Calculated properties

Within hybrid DFT (HSE06), Ge2Bi2STe4 (Cm) is found to have a calculated band gap of 0.75 eV.
Sr2ZrRuO6 (I4/m) (on the lattice of Sr2HfZrO6) was studied in vdW-DF, where its calculated band gap equals 0.00 eV.
Within rVV10, Hf3TaSe7Te (P3m1) (+1.5% strain applied along the [0001] axis) is found to have a calculated band gap of 0.00 eV.
Within GLLB-SC, an isolated sheet of BiSbSe2Te (+1% in-plane biaxial strain) is found to have a calculated band gap of 1.57 eV.
wurtzite CdTe was studied in DFT (r2SCAN), where its calculated band gap equals 1.21 eV. When CdTe (P63mc) is measured, the band gap is 1.47 eV (film, UV-Vis absorption).
ordered Sn0.25Si0.75O2 (C2/m) was studied in HSE06@PBE, where its calculated band gap equals 5.36 eV.
Ag3AsSe3 (R3c) (biaxial ε_∥ = -3%, (0001) plane) was studied in HSE06@PBE, where its calculated band gap equals 1.28 eV.
CsBa (C2/m) (+1% strain applied along the [010] axis) was studied in DFT (r2SCAN), where its calculated band gap equals 0.00 eV.
ordered Ge0.5Si0.5N (P-6m2) was studied in r2SCAN+rVV10, where its calculated band gap equals 0.00 eV.
chalcopyrite LiAlTe2 was studied in DFT-PBEsol, where its calculated band gap equals 2.24 eV.
NbP (I4_1md) (biaxial ε_∥ = +1.5%, (001) plane) was studied in DFT-PBE, where its calculated band gap equals 0.00 eV. Experimentally, unstrained NbP (non-centrosymmetric tetragonal, I41md) has a band gap of 0 eV (metallic, no gap).
Within B3LYP, rutile NiF2 (biaxial ε_∥ = +2.4%, (001) plane) is found to have a calculated band gap of 5.53 eV. Measurements on unstrained NiF2 (P42/mnm) find a band gap of 9.0 eV.